Volume: calculated and measured

Cr3Si (Pm-3n). Calculations give 11.49 Å³/atom with GGA-PBE, 14.53 Å³/atom with PBE0 and 11.13 Å³/atom with GGA-PBEsol. Experiment gives 11.81 Å³/atom (diffraction).

NaTl3Nb4O9(PO4)2 (Ama2). Calculations give 14.45 Å³/atom with r²SCAN. Experiment gives 14.33 Å³/atom (293 K, diffraction).

C6H14ClNO5 (P21). Calculations give 8.31 Å³/atom with r2SCAN+rVV10. Experiment gives 8.72 Å³/atom (295 K, diffraction).

NaGe2VO6 (C2/c). Calculations give 12.21 Å³/atom with PBE+U, 11.58 Å³/atom with r2SCAN+U and 11.55 Å³/atom with r²SCAN. Measurements give 11.60 Å³/atom (diffraction).

NaAlSe2 (C2/c). Calculations give 25.02 Å³/atom with r²SCAN and 24.44 Å³/atom with r2SCAN+rVV10. Measurements give 24.88 Å³/atom (diffraction).

Li2V18O39 (C2/m). Calculations give 11.32 Å³/atom with r2SCAN+U. In the lab it is 11.38 Å³/atom (293 K, diffraction).

LaNi5P3 (Cmcm). Calculations give 13.37 Å³/atom with r²SCAN, 13.67 Å³/atom with GGA-PBE and 13.25 Å³/atom with r2SCAN+rVV10. In the lab it is 13.62 Å³/atom (diffraction).

Eu2SiS4 (P21/m). Calculations give 24.56 Å³/atom with PBE+U, 23.67 Å³/atom with r²SCAN and 23.89 Å³/atom with GGA-PBE. In the lab it is 23.93 Å³/atom (100 K, diffraction) and 23.94 Å³/atom (diffraction).